{"compound": "BaSb2O6", "space_group": "P-31m, #162", "method": "HSE06", "computed band-gap energy [eV]": 4.8}
{"compound": "CaLa2CoO6", "space_group": "R-3, #148", "method": "PBEsol+DMFT at 600 K with no U on the anions", "remark": "as a metal, which may be false", "light transmittance τv (metal film, thickness 10 nm, DMFT) [%]": 67, "∫σ_DMFT(ω)dω/∫σ_band(ω)dω for ħω below 0.5 eV [%]": 9, "DMFT-calculated solar-weighted absorptance of the optically smooth metal [%]": 77, "optical absorption coefficient α at λ = 633 nm (DMFT) [per μm]": 9.5, "633 nm optical reflectivity within DMFT [%]": 23, "PM-state gap in the DMFT optical-response calculation [eV]": 0.0}
{"compound": "Al2SnO4F2", "space_group": "Pnma", "method": "HSE06", "computed smallest direct gap [eV]": 5.03, "computed band-gap energy (incl. SOC) [eV]": 5.03, "theoretical density [g/cm3]": 4.51, "energy above the convex hull of competing phases [meV per atom]": 59}
{"compound": "cubic La2O3", "method": "r2SCAN+rVV10", "volume [Å^3/atom]": 18, "experiment": "volume 18.62 Å³/atom (diffraction)"}
{"compound": "Fe3Ir8", "space_group": "C2/m, #12", "method": "r2SCAN", "K0 [GPa]": 303}
{"compound": "ordered Mg0.75Hg0.25S", "space_group": "P-43m, #215", "method": "ensemble Monte Carlo (on r2SCAN's valleys corrected by HSE06)", "electron drift velocity reduction from E_peak to 2E_peak [%]": 22, "maximum electron drift velocity [10⁷ cm/s]": 1.70, "E-field to attain 90% of max. electron velocity [kV/cm]": 100, "electron drift mobility in the field direction from Monte Carlo simulation [cm2/V·s]": 220, "electric field at peak electron drift velocity [kV/cm]": 140, "average carrier energy for electrons under a 100 kV/cm applied field [eV]": 0.140}
{"compound": "Rb4BaF5(310) surface", "space_group": "I4/m, #87", "method": "r2SCAN", "specific surface energy [J m-2]": 0.2}
{"compound": "LaAu3Ga4", "space_group": "P4/mmm, #123", "method": "r2SCAN+rVV10", "shear modulus [GPa]": 24, "modulus of elasticity in tension [GPa]": 67}
{"compound": "ZnAs", "space_group": "Pbca", "method": "HSEsol", "formation energy [eV/atom]": -0.2}
{"compound": "Sc4NS3", "space_group": "Cmmm, #65", "system": "spin-orbit: if heavy", "method": "r2SCAN", "logarithmically averaged phonon energy ħω_log [meV]": 27.2, "intrinsic London penetration depth from r²SCAN, with any correction for spin-orbit coupling [nm]": 69, "clean-limit coherence length (r2SCAN, with any SOC correction) [nm]": 2156, "electron–phonon coupling constant times mean square phonon energy (r2SCAN, including any spin–orbit correction) [meV²]": 343}
{"compound": "Cd3Te2S", "space_group": "Cc, #9", "method": "HSE06+D3", "computed smallest direct gap [eV]": 1.64, "computed band-gap energy (incl. SOC) [eV]": 1.44, "theoretical density [g/cm3]": 5.73, "energy above the convex hull of competing phases [meV per atom]": 17}
{"compound": "Cs4Re6S13", "space_group": "C2/c, #15", "method": "Meep, on r2SCAN+rVV10 with the gap of HSE06", "flat-lens zone efficiency η under 633 nm illumination [%]": 80.2}
{"compound": "NiRuF6", "space_group": "R-3, #148", "method": "r2SCAN", "theoretical density [g/cm3]": 4.74, "energy above the convex hull of competing phases [meV per atom]": -39, "cohesive energy per atom [eV/atom]": 4.12}
{"compound": "HoFe6Ga6", "space_group": "Immm", "system": "(010) surface", "method": "r2SCAN", "specific surface energy [J m-2]": 1.6}
{"compound": "Ni8Ru", "space_group": "I4/mmm, #139", "method": "r2SCAN+rVV10", "max. atomic moment [μB]": 1.52, "saturation magnetisation μ_0M_s [T]": 0.92, "magnitude of the spin polarisation P at the Fermi energy [%]": 53, "energy of the lowest non-ferromagnetic order relative to the ferromagnetic state [meV per magnetic atom]": 78}
{"compound": "Y2In", "space_group": "P63/mmc, #194", "method": "r2SCAN", "remark": "the magnetic order is undecided", "max. atomic moment [μB]": 0.34, "saturation magnetisation μ_0M_s [T]": 0.00, "magnitude of the spin polarisation P at the Fermi energy [%]": 0.00, "energy of the lowest non-ferromagnetic order relative to the ferromagnetic state [meV per magnetic atom]": -3}
{"compound": "NaYMgWO6", "space_group": "P21, #4", "method": "r2SCAN, at 0 K, by one route", "spontaneous polarisation [μC cm⁻²]": 20.4}
{"compound": "Y3GaS6", "space_group": "Cmc21, #36", "method": "r2SCAN", "volume [Å^3/atom]": 23}
{"compound": "Bi4Sb3S", "space_group": "Pm, #6", "method": "r2SCAN+rVV10", "volume [Å^3/atom]": 31}
{"compound": "Ga2Ge2S5", "space_group": "Pna21, #33", "system": "temperature: 300", "method": "Boltzmann equation in PBEsol", "directionally averaged lattice thermal conductivity κl at room temperature from the phonon BTE with PBEsol force constants [W/m-K]": 1.87, "lowest directional κL at room temperature from the PBEsol phonon Boltzmann transport equation [W/m-K]": 1.40, "PBEsol-BTE phonon thermal conductivity anisotropy factor (maximum/minimum) at room temperature": 1.60, "PBEsol-BTE average phonon linewidth normalized by frequency at room temperature [%]": 1.54, "relative contribution of phonon coherences to the lattice thermal conductivity at room temperature (BTE, PBEsol) [%]": 9.43}
{"compound": "AcAs", "space_group": "Fm-3m", "method": "AMSET without the carriers' screening of phonons (r2SCAN's bands fitted to HSE06's, with spin-orbit coupling)", "ratio of POP to total scattering rate for holes in the pristine crystal at T = 600 K [%]": 96, "p-type power factor anisotropy at 600 K (AMSET, best-axis peak over worst-axis value at the same doping)": 1.0, "maximum p-type power factor along the best axis at 600 K from AMSET [μW/(cm K²)]": 26.5, "p-type conductivity at p = 10¹⁹ cm⁻³ and 600 K (AMSET) [S/cm]": 67, "AMSET carrier mobility at a p-type doping level of 10¹⁹ cm⁻³ and T = 600 K [cm2/V·s]": 37}
{"compound": "Cu2NiO2", "space_group": "C2/c, #15", "method": "r2SCAN+U", "shear modulus [GPa]": 23, "modulus of elasticity in tension [GPa]": 64}
{"compound": "Ti8O13", "space_group": "C2/m, #12", "system": "treated as non-magnetic", "method": "r2SCAN", "formation energy [eV/atom]": -3.2}
{"compound": "HfTa2Te6", "space_group": "C2/m, #12", "method": "r2SCAN+rVV10", "volume [Å^3/atom]": 28}